| Crystal | Symmetry | System | Method | Remark | Formation energy from the elements [eV per atom] | lab value |
|---|---|---|---|---|---|---|
| tellurium dioxide | P2$_1$2$_1$2$_1$ | - | SevenNet-l3i5 (machine-learned potential) | - | -1.02 | TeO2 (P41212): formation enthalpy -77.69 kcal/mol, or -1.123 eV/atom (298 K) |
| PbTaCSn | P3m1 | - | DFT (PBE) | doubtful: it includes the strain energy of another functional's geometry | 0.54 | - |
| Ga7As2Sb5 | R3m | - | DFT (PBE) | - | -0.19 | - |
| Y$_2$GaSn$_2$Sb | Amm2 | - | DFT (PBE) | - | -0.56 | - |
| Ni2Ga3 | P-3m1 | - | DFT (r2SCAN) | - | -0.44 | - |
| HgCdSe2 | P3m1 | - | DFT (PBEsol) | - | -0.39 | - |
| Al$_3$PNSb | P3m1 | - | PET-OMat-S (machine-learned potential) | - | -0.31 | - |
| wurtzite beryllium oxide | - | - | PBE+D3 | - | -2.79 | formation enthalpy -609.6 kJ/mol (wurtzite, 298 K) |
| HfZrCN | P2/m | started as P2/m (form 2) | DFT (PBEsol) | - | -1.53 | - |
| copper indium sulfide | Pmn2$_1$ | - | AM05 | doubtful: it includes the strain energy of another functional's geometry | -0.38 | CuInS2 (I-42d): formation enthalpy -222 kJ/mol (give or take 0.034, from 902 to 1,110 K, by Knudsen-cell mass spectrometry) |
| Y$_2$PdInSn$_4$ | P4/mmm | - | DFT (PBE) | - | -0.53 | - |
| Pb$_2$TiNbO$_6$ | P4/mmm | - | DFT (PBEsol) | - | -2.27 | - |
| NbPtSi | F-43m | - | MACE-MPA-0 (machine-learned potential) | - | -0.44 | - |
| perovskite SrTaNO$_2$ | - | - | DFT (PBE) | doubtful: it includes the strain energy of another functional's geometry | -2.36 | - |
| Sr$_2$BiTaO$_6$ | Pmm2 | - | rVV10 | - | -2.61 | - |
| MgGeO$_2$ | Cmc2$_1$ | - | revPBE | doubtful: it includes the strain energy of another functional's geometry | -1.55 | - |